Calculated properties

Within DFT-HSE06, the iron niobium oxide FeNbO₄ (C2/m, No. 12) is found to have a calculated band gap of 3.67 eV. Measurements on FeNbO4 (alloy, Pbcn) find a band gap of 2.08 eV (photoelectrochemical spectral response).

Within DFT-r2SCAN, Cs5Pt4In (I-4) is found to have a calculated band gap of 0.69 eV.

Within DFT-HSE06, the thallium tin chloride Tl₂SnCl₆ (Fm3̄m, No. 225) is found to have a calculated band gap of 3.65 eV.

Within r²SCAN+rVV10, AuGeP (P2₁3, No. 198) is found to have a calculated band gap of 0.00 eV.

Within DFT-r2SCAN, GaAuSiO₅ (Aem2, No. 39) is found to have a calculated band gap of 1.56 eV.

RuO₅P (C2/c, No. 15) was studied in DFT-r2SCAN, where its calculated band gap equals 0.67 eV.

the cobalt silicide Co₃Si₅ (Cmcm, No. 63) was studied in DFT-r2SCAN, where its calculated band gap equals 0.00 eV.

Mn₂NdLaAs₂Te₂ (P3m1, No. 156) was studied in DFT-HSE06 (remark: 4f levels left out), where its calculated band gap equals 0.78 eV.